Fe4Ir15Pd [P4/mmm] by r2SCAN => density of electronic states at εF 0.93 per eV per atom
Sn2OF5 [C2/m] by r2SCAN => average QTAIM atomic volume of Sn 11.9 Å3, average QTAIM atomic volume of O 14.0 Å3, average QTAIM atomic volume of F 15.2 Å3
(NH4)2PtI6 [Fm-3m] by HSE06 => calculated smallest direct band-gap energy Eg,dir 0.94 eV, calculated band gap including spin-orbit coupling 0.82 eV, calculated direct band gap with SOC 0.99 eV [measured: band gap = 1.36 eV (cubic vacancy-ordered double perovskite, UV-vis absorption)]
MgRh6Ge3P [P-6m2] by r2SCAN => E_form -0.64 eV per atom
ZrTi2Ni3PdAs4 [Pm] by r2SCAN => density of electronic states at εF 0.18 per eV per atom
Sr2P7Br [P21/m] by r2SCAN => energy above the convex hull 7 meV atom⁻¹, atomisation energy per atom 3.72 eV per atom, mass density 3.25 g/cm^3
CaMg14CrO16 [Pmmm] by r2SCAN+U => saturation magnetization 0.15 T
Ni2Zn2Al [Imma] by r2SCAN => bare intraband plasma frequency ħω_p 4.87 eV, lowest of the three principal unscreened plasma energies 3.58 eV, energy of the lowest plasmon mode 15.15 eV, plasmonic figure of merit −ε′/ε″ at 633 nm 0.45, absorptance averaged over the solar spectrum in the opaque limit 40 %, visible light transmission (VLT) through a 10 nm film 39 %